* Ti6CN5 (P2/m, No. 10), uniaxially strained by +1.5% along [010]: GFN1-xTB (tight binding) atomic volume 9.4 Å^3/atom
* CrY2CaO6 (R-3, No. 148), ε_biax = -3% in the (0001) plane: PBEsol atomic volume 11.9 Å^3/atom
* ZnMg2O3 (P-3m1, No. 164): rigid-ion Morse (force field) atomic volume 11.1 Å^3/atom
* InF3 (Pm-3m, No. 221), ε_biax = -2% in the (110) plane: PBE atomic volume 18.0 Å^3/atom [observed: unstrained InF3 (R-3c): volume = 15.19 Å³/atom (diffraction)]
* TiZrHf2O8 (P-42m, No. 111), ε_biax = -1.2% in the (001) plane: r2SCAN atomic volume 10.6 Å^3/atom
* L12 Ni3Cu, P = 4 GPa: EAM (force field) atomic volume 10.9 Å^3/atom
* half-Heusler CoNbSb: MACE-MPA-0 (machine-learned potential) atomic volume 17.5 Å^3/atom
* HfTiS4 (P-4m2), at 12 GPa: PET-MAD-S 1.6 (machine-learned potential) atomic volume 17.6 Å^3/atom
* SnCs2GeCl6 (Pm, No. 6): r2SCAN atomic volume 35.5 Å^3/atom
* Hf2Zr2Se5Te3 (Pm), +2.4% biaxial strain in the (100) plane: PBE+D3(BJ) atomic volume 27.0 Å^3/atom
* Hg2PI (P3m1, No. 156): PBEsol+D3(BJ) atomic volume 30.0 Å^3/atom
* NbW2 (P-3m1): PET-MAD-S 1.6 (machine-learned potential) atomic volume 16.6 Å^3/atom
* θ-TaN (P-6m2, No. 187), uniaxially strained by +1.2% along [0001]: PBE atomic volume 11.0 Å^3/atom [observed: unstrained TaN (P-6m2): volume = 10.78 Å³/atom (diffraction)]
* HgCdSSe (R3m, No. 160), ε_biax = -4.5% in the (0001) plane: PBEsol atomic volume 25.5 Å^3/atom
* Cd4HgSe2Te3 (Imm2): PBE atomic volume 33.9 Å^3/atom
* double perovskite WMgBa2O6 (Fm-3m, No. 225), uniaxially strained by -3% along [001]: PBE atomic volume 13.5 Å^3/atom [observed: unstrained WMgBa2O6 (Fm-3m): volume = 13.35 Å³/atom (diffraction)]
* Ti2SrBaO6 (Imm2, No. 44): PBEsol atomic volume 12.2 Å^3/atom
* Al3Cu (P4/mmm, No. 123): r2SCAN atomic volume 14.6 Å^3/atom
* SnSiO4 (Pmma, No. 51): SevenNet-0 (machine-learned potential) atomic volume 22.7 Å^3/atom
* SnTiBa2O6 (P4/mmm, No. 123), ε_biax = -2% in the (110) plane: rigid-ion Morse (force field) atomic volume 13.1 Å^3/atom
* Bi2Sb2Se3Te3 (R3m, No. 160), uniaxially strained by +2% along [1-100]: PBE+D3(BJ) atomic volume 30.0 Å^3/atom
* spinel Y2CdS4 (Fd-3m), at 0.5 GPa: r2SCAN atomic volume 25.2 Å^3/atom
* TaWMo2Si8 (Cmm2), at 1.5 GPa: PBE atomic volume 13.8 Å^3/atom
* Sn4SSe3 (Pm), at 6 GPa: rev-vdW-DF2 atomic volume 23.4 Å^3/atom